First-principles data

Heusler AlFe2Ti by DFT-LDA -> density of states within about 0.2 eV of the Fermi level 0.986 states/eV per atom, mean Fermi velocity 2.108 10⁵ m/s, spin polarisation near the Fermi level -60.94 %, largest spin moment on one atom 0.522 μB
cubic cesium sodium iron chloride by r2SCAN meta-GGA -> largest spin moment on one atom 4.072 μB [expt.: ordered moment = 3.4 μB (for Fe, 1.5 K, neutron powder diffraction)]
Al8CoTi2 in P4/mmm by OFR2 -> formation energy -0.43 eV/atom
TaMoGe2Si2 in Amm2 by PET-MAD-S 1.6 (machine-learned potential) (remark: without LO-TO splitting) -> highest zone-center phonon 317 cm-1
Ca2SF2 in P-3m1 by DFT (PBEsol) -> mean electronic relative permittivity 3.450, long-wavelength refractive index (mean over directions) 1.857, birefringence (extraordinary less ordinary index) -0.100
Al2CuAsSe2 in I-4m2 by r2SCAN meta-GGA -> theoretical smallest direct gap 1.155 eV
Zn2Ga2YLa in P-3m1 by DFT (PBEsol) -> formation energy -0.59 eV/atom
NiVSi in Imma, at the lattice parameters of NbNiSi by r2SCAN meta-GGA -> mean distance to the nearest neighbour 2.505 Å, mean distance from the V site to its 16 nearest neighbours 2.843 Å
PdNi2InSb in P3m1, at 10 GPa by HSE06 hybrid DFT (remark: without LO-TO splitting) -> highest zone-center phonon 304 cm-1
ordered AlAs0.25Sb0.75 in P-4m2 by RS-DDH -> theoretical smallest direct gap 1.397 eV
zirconia in P42/nmc by DFT (PBEsol) -> static dielectric constant 51.8 [expt.: static permittivity = 26 (tetragonal, ceramic, 298 K, at 100 kHz)]
CoTlSi in P21/m by DFT-LDA -> formation energy -0.02 eV/atom
InTl2Sc3Te6 in C2/m by DFT (PBEsol) -> formation energy -0.88 eV/atom
Ni2YbSi2 in I4/mmm, +1.5% biaxial strain parallel to (100), zero out-of-plane strain by DFT (PBEsol) -> lowest optical phonon at the zone centre (negative if imaginary) 124.0 cm⁻¹
Mg2C in Fm-3m, +2.25% biaxial strain in the (110) plane by r2SCAN meta-GGA -> theoretical smallest direct gap 1.615 eV
BaPtZn in P63/mmc by r2SCAN+D3(BJ) -> density of states within about 0.2 eV of the Fermi level 0.423 states/eV per atom
Sr4TeSe3 in R-3m by r2SCAN meta-GGA -> lowest optical phonon at the zone centre (negative if imaginary) 56.81 cm⁻¹, mean electronic relative permittivity 4.888, long-wavelength refractive index (mean over directions) 2.211, birefringence (extraordinary less ordinary index) -0.007
PbZrSr2O6 in R3 by r2SCAN meta-GGA (remark: doubtful) -> electron effective mass 0.47 m_e
WCr3Sb8 in P422, -1.2% (110) biaxial strain by PET-OMat-S (machine-learned potential) -> energy relative to the unstrained cell 4.969 meV/atom, mean in-plane stress, positive in tension -3.122 GPa
RhNiY in P-6m2 by HSE06 hybrid DFT -> volume 18.0 Å³/atom
ordered GaP0.5Sb0.5 in C2/m by DFT (PBEsol) -> volume 19.7 Å³/atom
chalcopyrite CdGeAs2 in I-42d by SOGGA (remark: without LO-TO splitting) -> highest zone-center phonon 263 cm-1 [expt.: highest zone-centre phonon = 274 cm⁻¹ (at room temperature, by Raman scattering, on a slice of an ingot)]
CuW4 in I4/m by PET-OMAD-S (machine-learned potential) -> lowest optical phonon at the zone centre (negative if imaginary) 128.0 cm⁻¹
ZrPt3Si2 in P6/mmm, on the lattice of ZrCo3Si2 by DFT (PBEsol) -> density of states within about 0.2 eV of the Fermi level 0.389 states/eV per atom